DFT results

- CsAsTe2 (P4/mbm): PET-MAD-S 1.6 (machine-learned potential) (remark: without LO-TO splitting) highest Γ-point phonon frequency 191 cm-1
- GeSi₇C₈ (#160): PET-OMAD-S (machine-learned potential) (remark: without LO-TO splitting) highest Γ-point phonon frequency 889 cm-1
- CdZnS₂ (#115), external pressure of 4.5 GPa: GGA-PBEsol (remark: without LO-TO splitting) highest Γ-point phonon frequency 331 cm-1
- theta-TaN (P-6m2), -0.5% biaxial strain in the (0001) plane: CHGNet 0.3.0 (machine-learned potential) (remark: without LO-TO splitting) highest Γ-point phonon frequency 535 cm-1
- w-boron nitride (#186), -1.5% (0001) biaxial strain: GGA-PBEsol (remark: without LO-TO splitting) highest Γ-point phonon frequency 1139 cm-1; vs experimental value: unstrained BN (hexagonal, AA' stacking, P63/mmc): highest zone-centre phonon 1367 cm⁻¹ (infrared spectroscopy)
- Cd₂Zn₂Se₂TeS (#156): Stillinger-Weber (force field) (remark: without LO-TO splitting) highest Γ-point phonon frequency 416 cm-1
- arsenic tritelluride (As₂Te₃), 2D sheet: PET-MAD-S 1.6+D3(BJ) (machine-learned potential) (remark: without LO-TO splitting) highest Γ-point phonon frequency 211 cm-1
- Sc₄AlN₅ (#12): GGA-PBE (remark: without LO-TO splitting) highest Γ-point phonon frequency 639 cm-1
- TiMo₂N₃ (#164): PET-OMat-S (machine-learned potential) (remark: without LO-TO splitting) highest Γ-point phonon frequency 568 cm-1
- NaMgAlO₃ (#15): MACE-MPA-0 (machine-learned potential) (remark: without LO-TO splitting) highest Γ-point phonon frequency 869 cm-1
- InAlPSb (P-4m2): GGA-PBEsol (remark: without LO-TO splitting) highest Γ-point phonon frequency 371 cm-1
- Cs₂K₃CuO₂Te (#115): MACE-MPA-0 (machine-learned potential) (remark: without LO-TO splitting) highest Γ-point phonon frequency 600 cm-1
- SnSiO₄ (#65): GGA-PBEsol (remark: without LO-TO splitting) highest Γ-point phonon frequency 826 cm-1
- Mg2ZnCl6 (C2/m), -2% biaxial strain in the (001) plane: PBE+D3(BJ) (remark: without LO-TO splitting) highest Γ-point phonon frequency 346 cm-1
- 2H-silicon carbide (#186), +2.4% (10-10) biaxial strain: MS2 (remark: without LO-TO splitting) highest Γ-point phonon frequency 802 cm-1; vs experimental value: unstrained SiC (3-layer polytype, F-43m): highest zone-centre phonon 795 cm⁻¹ (Raman)
- InGa₃Al₂N₆ (#8): MACE-MPA-0 (machine-learned potential) (remark: without LO-TO splitting) highest Γ-point phonon frequency 730 cm-1